According to DFT-PBEsol, marcasite-type OsP2 has an average volume per atom of 14.6 Å3/atom. In experiments on OsP2 (Pnnm), the volume is 14.64 Å³/atom (diffraction).

According to DFT-PBE, hcp Lu (pressurized to 0.5 GPa) has an average volume per atom of 28.8 Å3/atom. Measurements on Lu (P63/mmc) at ambient pressure find a volume of 29.69 Å³/atom (diffraction).

At the DFT-PBEsol level, KRuF6 (R-3m, No. 166) shows an average volume per atom of 15.1 Å3/atom.

At the DFT-PBE level, cristobalite-type BPO4 (I-4) shows an average volume per atom of 10.9 Å3/atom. As measured, it has a volume of 10.38 Å³/atom (diffraction).

At the SCAN level, NaNGeO (R3m) shows an average volume per atom of 17.1 Å3/atom.

At the DFT-PBE level, TiWC (I-4m2, No. 119) shows an average volume per atom of 13.0 Å3/atom.

According to DFT-r2SCAN, NbMo3 (P2/m, No. 10) has an average volume per atom of 16.1 Å3/atom.

According to DFT-PBEsol, NaAg2Sb (Fm-3m, No. 225) has an average volume per atom of 20.0 Å3/atom.

At the DFT (LDA) level, LiPdIn2 (Fm-3m, No. 225) shows an average volume per atom of 16.6 Å3/atom.

According to DFT (LDA), LaAgSb2 (P4/nmm, No. 129) has an average volume per atom of 24.8 Å3/atom.

According to PW91, β-LiAl (Fd-3m, No. 227) (+1.5% axial strain in the [111] direction) has an average volume per atom of 16.3 Å3/atom.

According to DFT (LDA), cubic Mg2Si (-0.75% (001) biaxial strain) has an average volume per atom of 20.2 Å3/atom. As measured, unstrained Mg2Si (Fm-3m) has a volume of 21.22 Å³/atom (diffraction).